First-principles data

| Compound | Symmetry | System | Theory | Remark | Result | experiment |
|---|---|---|---|---|---|---|
| ramsdellite MnO2 | Pnma | (100) surface, 9.0 Å film | DFT (r2SCAN) | not the ground state; doubtful: it includes the strain energy of another functional's geometry | surface energy σ 1.29 J/m2 | - |
| Ga2PAs | C2 | neutral As vacancy (site 3 of 3), 36-atom cell | DFT-PBE | doubtful: the moment doesn't fit the electron count, so bands are partly filled on this k-mesh | net spin magnetization integrated over the cell 0.833 μ_B; maximum local spin moment 0.060 μ_B | - |
| zinc-blende ZnS | F-43m | (110) surface, 5.7 Å film | PBE0@PBE | - | VBM depth below vacuum 7.21 eV | ionisation energy = 7.5 eV ((110) face, photoemission) |
| monoclinic Mo1 S2 Se2 W1 | Pm, #6 | two-dimensional structure, thickness 1 layer | PBE+D3(BJ) | - | energy of cleavage 0.54 J/m2 | - |
| Mg3CdZn4Se8 | P3m1 | - | revPBE+D3(BJ) | - | average electron effective mass 0.12 m_e | - |
| tetragonal S2 Sn1 | I41/amd, #141 | substitutional As on the S site (AsS), 1 of 16 replaced | DFT (r2SCAN) | doubtful: the cell isn't fully relaxed | net spin magnetization integrated over the cell 0.999 μ_B; maximum local spin moment 0.283 μ_B | - |
| tetragonal Hf1 O8 Ti1 Zr2 | I-4, #82 | - | MACE-MPA-0+D3(BJ) (machine-learned potential) | - | mean atomic volume 11.2 Å3/atom | - |
| wurtzite MgO | P63mc | - | PBE+D3(BJ) | - | calculated max. energy gap near E_F 3.350 eV; calculated energy of the lowest unoccupied state relative to the highest occupied state 3.350 eV | MgO (Fm-3m): band gap = 7.83 eV |
| orthorhombic Pd1 Pt1 Si2 | Pmc21, #26 | (010) slab, 18.0 Å thick | optB86b-vdW | doubtful: it includes the strain energy of another functional's geometry | surface energy σ 2.22 J/m2 | - |
| orthorhombic Ga1 In3 P4 | Amm2, #38 | substitutional Ti on the In site (TiIn) (site 2 of 2), 1 of 12 replaced | DFT-PBEsol | - | net spin magnetization integrated over the cell 0.926 μ_B; maximum local spin moment 0.553 μ_B | - |
| monoclinic Ge1 N8 Si5 | Pm, #6 | - | GLLB-SC | - | calculated band gap 6.32 eV | - |
| cubic Co1 Li1 Sc2 | Fm-3m, #225 | neutral Sc antisite on the Li site (ScLi), 32-site supercell | r2SCAN+rVV10 | - | electronic DOS in a window of about ±0.4 eV centered on the Fermi energy 0.632 states/eV per atom | - |
| cubic Nb3 Ta1 | Fm-3m, #225 | - | DFT (r2SCAN) | - | electronic DOS in a window of about ±0.4 eV centered on the Fermi energy 1.293 states/eV per atom | - |
| TaMoN2 | P-3m1 | neutral N vacancy, 36-atom cell, from the pure elements | DFT-PBEsol | - | defect formation enthalpy ΔH_f 2.94 eV | - |
| tetragonal In1 Te5 Tl1 | I-4, #82 | - | PBE+D3(BJ) | - | bulk modulus B_0 22 GPa | - |
| monoclinic Mg3 Te8 Zn5 | Cm, #8 | - | DFT-PBEsol | doubtful: it includes the strain energy of another functional's geometry | heat of formation -0.53 eV/atom | - |
| hexagonal N4 Nb3 Ta1 | P-6m2, #187 | (11-20) slab, 4.4 Å thick | DFT-PBEsol | - | avg. NN distance r_NN 2.024 angstrom; film thickness measured between the outermost atomic centers 2.936 angstrom; shortest nearest-neighbor distance 1.986 angstrom | - |
| hexagonal Cu1 Rh1 | P-6m2, #187 | - | DFT (LDA) | doubtful | degree of spin polarisation around E_F -7.53 %; maximum local spin moment 0.171 μ_B | - |
| monoclinic Al3 As3 Ga2 In1 P3 | Cm, #8 | - | PET-OMAD-S+D3(BJ) (machine-learned potential) | - | VRH shear modulus G 36.37 GPa; Young's modulus E in the Hill approximation 94.02 GPa; ω_max(Γ) of the simulation cell 428.4 1/cm; energy relative to the composition-weighted average of GaAlPAs and InAlPAs in their R3m forms -4.062 meV atom⁻¹; Hill-averaged Poisson ratio 0.292; Vickers hardness (empirical model) 5.493 GPa | - |
| rhombohedral Cd1 P2 Sn1 | R3m, #160 | (11-20) slab, 6.3 Å thick | PBE+D3(BJ) | doubtful | electronic DOS in a window of about ±0.2 eV centered on the Fermi energy 0.184 states/eV per atom | - |
| trigonal C1 N2 Zr3 | P-3m1, #164 | - | DFT-PBEsol | - | electronic DOS in a window of about ±0.2 eV centered on the Fermi energy 0.302 states/eV per atom; VRH shear modulus G 172.4 GPa; Young's modulus E in the Hill approximation 423.1 GPa; C11 478.9 GPa; C12 139.3 GPa; C13 160.6 GPa | - |
| Au1 Hf2 | - | thin (110)-oriented layer, thickness ~9 Å, Cd replacing the outermost Au atoms | optB88-vdW | - | electronic DOS in a window of about ±0.2 eV centered on the Fermi energy 1.291 states/eV per atom | - |
| orthorhombic Cs2 F1 N1 | Imm2, #44 | - | DFT-PBE | - | electronic DOS in a window of about ±0.2 eV centered on the Fermi energy 1.342 states/eV per atom; average Fermi velocity 1.791 10⁵ m/s | - |
| tetragonal Cs5 Sb3 Sr2 | I4/mmm, #139 | - | PET-OMat-S+D3(BJ) (machine-learned potential) | - | heat of formation -0.59 eV/atom | - |
| trigonal As2 Mo1 Nb1 | P-3m1, #164 | (10-10) slab, 11.5 Å thick | DFT-PBE | - | work function 4.56 eV | - |
| alpha-quartz SiO2 | - | (0001) slab, 9.2 Å thick | PBEsol+D3(BJ) | - | electron affinity 4.78 eV | SiO2 (phase not stated): electron affinity = 0.9 eV |
| La3ZnO4 | P-43m | - | MACE-MPA-0 (machine-learned potential) | - | VRH shear modulus G 9.80 GPa; Young's modulus E in the Hill approximation 28.24 GPa; ω_max(Γ) of the simulation cell 403.3 1/cm; Hill-averaged Poisson ratio 0.441; polycrystalline longitudinal elastic wave velocity v_l 4.310 km/s; polycrystalline transverse sound velocity 1.406 km/s | - |
| tetragonal Na3 P1 Se4 | P-421c, #114 | - | revPBE | - | heat of formation -0.80 eV/atom | - |
| NiAl5 | C2/m | (100) surface, 13.3 Å film | MEAM (force field) | - | surface energy σ 0.60 J/m2 | - |
| orthorhombic Hf1 Si4 Ti1 | Amm2, #38 | - | DFT-PBE | - | heat of formation -0.56 eV/atom | - |
| rhombohedral C2 Si1 Ta1 | R3m, #160 | (11-20) slab, 8.0 Å thick | MACE-MPA-0 (machine-learned potential) | - | surface energy σ 1.69 J/m2 | - |
| Tl2O | R-3m | - | rev-vdW-DF2 | - | average electron effective mass 0.13 m_e | - |